First-principles data

compound	symmetry	case	theory	volume per atom [Å^3/atom]	experiment
Ga3AlN3As	Pm, No. 6	-	DFT-PBEsol	13.5	-
Ti2NbMoN2	P4mm, No. 99	-	r²SCAN+D3(BJ)	12.2	-
Ta2O5 (ditantalum pentoxide)	C2/m, No. 12	pressurized to 6 GPa	DFT-PBEsol	13.0	Ta2O5 (Pmmm) at ambient pressure: volume 12.73 Å³/atom (diffraction)
Mg3PI3	Pm, No. 6	-	DFT-r2SCAN	34.7	-
Na2Pt2P2SO7	Cm	-	DFT-r2SCAN	15.8	-
cubic perovskite calcium metastannate	Pm-3m, No. 221	-	OFR2	13.0	volume 10.97 Å³/atom (diffraction)
2H-tantalum disulphide	P63/mmc, No. 194	(0001) biaxial strain, ε = -1.5%	r²SCAN+D3(BJ)	18.7	unstrained TaS2 (P63/mmc): volume 19.18 Å³/atom (diffraction)
InGa5P6	P-4m2, No. 115	-	PET-MAD-S 1.6 (machine-learned potential)	21.1	-